Simulation summary

B6Co12Dy in R-3m, no. 166 / r²SCAN+DMFT at 600 K with a fixed double counting, paramagnetic, with an assumed rate for phonons (remark: with mostly assumed scattering) / DMFT resistivity at 600 K: 74 μΩ-cm
CaCu2Si in Pnma, no. 62 / r2SCAN meta-GGA / mass per unit volume: 4.90 g/cm^3 / formation energy ΔEcp relative to the most competing phases: 41 meV per atom / E_coh per atom: 3.94 eV/atom / DOS at EF: 0.27 per eV per atom
B2CaNiRu in I-4m2, no. 119 / r²SCAN, from the optical spectrum / plasma frequency of the Drude term: 2.03 eV
wurtzstannite copper zinc silicon selenide / an optimally tuned hybrid (PBE-based) / tuned short-range Hartree–Fock exchange fraction: 26.2 % / spread of the WF selected for tuning: 4.00 Å²
NSc2 in R-3m, no. 166, (10-14) facet / r²SCAN+rVV10 / surface energy: 1.48 J/m²
O22Sn5W8 in P63/m, no. 176 / r2SCAN meta-GGA / magnetic moment per atom: 0.00 μB/atom
K2TeO3 in P-3, (10-12) surface / r2SCAN meta-GGA / surface energy: 0.31 J/m²
Nb6O29Sr14 in P1, no. 1 / HSE06 hybrid DFT (remark: without LO-TO splitting) / highest optical phonon frequency at Γ: 863 cm⁻¹
Nd5Th3P8 in R-3m / r2SCAN meta-GGA / phonon-limited electrical resistivity at 300 K in the lowest-resistivity direction: 16.42 μΩ-cm
B2 lithium aluminide, (100) facet / r2SCAN meta-GGA / surface energy: 0.91 J/m²
O6PdSrTe in P312, no. 149 / a photodiode's simulation (drift-diffusion, with HSE06's gap and AMSET on r²SCAN's bands) (remark: for evenly absorbed light, since the calculation absorbs none) / photodiode cut-off frequency: 0.16 GHz / J_sat: 35.6 A/cm²
Nb2O6Sc in P21/c, no. 14 / PBEsol+U (remark: without LO-TO splitting) / highest optical phonon frequency at Γ: 757 cm⁻¹
Ga4In2O9 in C2/m, no. 12 / r²SCAN+rVV10 / bulk modulus B0: 165 GPa
ordered GaTe0.25Se0.75 in P63mc, no. 186 / r²SCAN+D4 (remark: without LO-TO splitting) / highest optical phonon frequency at Γ: 303 cm⁻¹
AgCuCdSnSe4 in I-4 / Boltzmann equation in the hybrid HSE06 / max-to-min anisotropy ratio of the phonon thermal conductivity at 300 K from HSE06 BTE calculations: 1.04 / smallest eigenvalue of κ_lat (HSE06, phonon BTE, T = 300 K): 2.05 W m⁻¹ K⁻¹ / HSE06 average phonon linewidth-to-frequency ratio at 300 K: 5.7 % / average lattice thermal conductivity at 300 K from the Boltzmann transport equation (HSE06): 2.07 W m⁻¹ K⁻¹
C2PdTi3 in P63/mmc, no. 194 / r2SCAN meta-GGA / atomic volume: 12.2 Å³ per atom
Ag2CuMnO4 in P2/m, no. 10 / r²SCAN+U / atomic volume: 12.0 Å³ per atom
ZnBeO2 in Pna21, temperature: 300 / Boltzmann equation in r²SCAN / r2SCAN BTE lattice thermal conductivity at 300 K, averaged over x, y and z: 22.86 W m⁻¹ K⁻¹ / lowest directional κL at 300 K (r2SCAN, phonon BTE): 20.73 W m⁻¹ K⁻¹ / lattice thermal conductivity anisotropy ratio κ_max/κ_min at 300 K (BTE, r2SCAN): 1.16 / mean relative phonon linewidth at 300 K (r2SCAN): 0.9 % / relative coherence contribution to the lattice thermal conductivity at 300 K (r2SCAN): 1.62 %
BiSbSe2Te in R3m, no. 160 / r2SCAN meta-GGA / clamped-ion dielectric permittivity ε(∞): 20.99; vs observed: BiSbSe2Te (alloy, R-3m): electronic permittivity 35 (in the basal plane, infrared reflectance and interference fringes)
O4PbZr in I41/a, no. 88 / G0W0 with spin-orbit coupling / computed band gap: 3.09 eV
pyrochlore Hg2Nb2O7 / HSE06 hybrid DFT / enthalpy of formation: -1.86 eV/atom
Ni2RhTa in Amm2, no. 38 / r²SCAN+rVV10 / mass per unit volume: 13.04 g/cm^3 / formation energy ΔEcp relative to the most competing phases: 9 meV per atom / E_coh per atom: 6.40 eV/atom / DOS at EF: 0.30 per eV per atom
NSi3Zr5 in P63/mcm, no. 193 / r²SCAN, from the Fermi surface / directionally averaged Drude plasma energy: 2.62 eV
SrBi3O6 in R-3 / r2SCAN meta-GGA / atomic volume: 16.4 Å³ per atom
CdSeSn in Cmme, no. 67 / r²SCAN+rVV10 / enthalpy of formation: -0.22 eV/atom
8H-carborundum / Boltzmann equation in the hybrid HSE06 / wave-like tunneling fraction of κL at 300 K from the Boltzmann transport equation with HSE06: 0.26 % / max-to-min anisotropy ratio of the phonon thermal conductivity at 300 K from HSE06 BTE calculations: 1.51 / smallest eigenvalue of κ_lat (HSE06, phonon BTE, T = 300 K): 286.96 W m⁻¹ K⁻¹ / average fractional linewidth Γ/ω at T = 300 K from the HSE06 phonon BTE: 0.12 % / orientation-averaged phonon thermal conductivity at 300 K calculated with the HSE06 hybrid functional: 384.31 W m⁻¹ K⁻¹; vs observed: SiC (phase not stated): thermal conductivity 4.9 W/(cm K) (approximate)
monocalcium ferrite in Cmcm, no. 63 / r2SCAN meta-GGA / mass per unit volume: 4.82 g/cm^3 / formation energy ΔEcp relative to the most competing phases: 32 meV per atom / E_coh per atom: 5.38 eV/atom; vs observed: CaFe2O4 (Pnma): density 4.68 g/cm³
Al2LaPd2 in P4/nmm, no. 129 / r2SCAN meta-GGA / width of the spectral range with hyperbolic behavior: 0.00 eV / CIELAB chroma: 10 / color coordinate L*: 82 / a* (redness/greenness): -1 / CIE 1976 colour parameter b*: 10 / minimum plasma frequency over polarization directions: 2.76 eV
cubic antiperovskite Ba3OSn / r2SCAN meta-GGA / bulk modulus B0: 41 GPa
ordered Sr0.25Ca0.75VO3 in Pm, no. 6 / r²SCAN+U+rVV10 / shear elastic modulus: 98 GPa / Young's modulus of elasticity: 249 GPa
ordered CuIn0.5Al0.5Se1.5S0.5 in P1, no. 1, (1-10) facet / r2SCAN meta-GGA / surface energy: 0.46 J/m²
Sm5Ir2Tl in I4/mcm, no spin / r2SCAN meta-GGA / enthalpy of formation: -0.68 eV/atom